DFT results

DFT (PBEsol) predicts that HfTa2Si2C5 (R3m) has an atomic volume of 12.8 Å³ per atom.
DFT (PBEsol) predicts that Sn2Ge3Te5 (R-3m) has an atomic volume of 27.8 Å³ per atom.
WC gives cubic Te (Pm-3m) an atomic volume of 31.2 Å³ per atom. Experiment gives Te (P3121) a volume of 33.94 Å³/atom (diffraction).
vdW-DF2 gives trigonal AlAs6BGa4 (P3m1) an atomic volume of 23.9 Å³ per atom.
DFT (LDA) predicts that B6PAs3Sb2 (P3m1) has an atomic volume of 14.6 Å³ per atom.
DFT (LDA) gives orthorhombic O4SiTi (Cmmm) an atomic volume of 8.9 Å³ per atom.
MACE-MPA-0 (machine-learned potential) gives UAuC2 (P4/nmm) an atomic volume of 14.4 Å³ per atom.
DFT (PBEsol) gives tetragonal Al3NbRu4 (I4_1/amd) an atomic volume of 13.8 Å³ per atom.